First-principles data

## Na₄Mg₂SeS₃ (Fmm2), uniaxially strained by +1.5% along [010]
PBE0@PBE results
calculated direct band gap: 4.292 eV

## BaSrZr2O6 (Cmcm), +0.8% biaxial strain in the (001) plane
DFT-PBE results
calculated direct band gap: 3.429 eV

## NaBiF₄ (R3̄m)
HSE06@PBE results
calculated direct band gap: 6.008 eV

## Tl₂SnCl₆ (Fm3̄m)
DFT-PBE results
calculated direct band gap: 2.453 eV

## PbCdSSe (Pmm2)
DFT-PBE results
calculated direct band gap: 1.349 eV

## Mg₂HfGeO₆ (R3), (0001) biaxial strain, ε = +2.25%
DFT-PBEsol results
calculated direct band gap: 3.332 eV

## ordered In₀.₅Ga₀.₅S (P6̄m2), uniaxially strained by -2.25% along [11̄00]
PBE+D3 results
calculated direct band gap: 1.178 eV

## NaMgF₃ (Pnma), uniaxial strain ∥ [100]: +4.5%, transverse dimensions constant
HSE03 results
calculated direct band gap: 8.614 eV

## ordered In₀.₅Sc₀.₅N (P3m1), external pressure of 9 GPa
GLLB-SC results
calculated direct band gap: 1.877 eV

## ordered PbSe₀.₅Te₀.₅ (Pmc2₁)
mBJ results
calculated direct band gap: 0.681 eV
experimental value: PbSe0.5Te0.5 (alloy, Fm-3m): band gap 0.3 eV (300 K, optical gap)

## Pb₂ZrSnO₆ (Fm3̄m)
DFT (LDA) results
calculated direct band gap: 2.465 eV

## AlSbO₄ (P3₁21)
HSE06@PBE results
calculated direct band gap: 4.506 eV

## Ba₃HfTi₂O₉ (P4/mmm), external pressure of 15 GPa
WC results
calculated direct band gap: 1.975 eV

## HfSiO₄ (Cmmm), (001) biaxial strain, ε = -1%
PBE0@PBE results
calculated direct band gap: 4.510 eV

## BaPt₂S₃ (P4₁2₁2), (001) biaxial strain, ε = -1.6%
DFT-PBE results
calculated direct band gap: 1.258 eV

## ordered Cd₀.₅Zn₀.₅O (Cm), (001) biaxial strain, ε = -4.5%
DFT-r2SCAN results
calculated direct band gap: 0.337 eV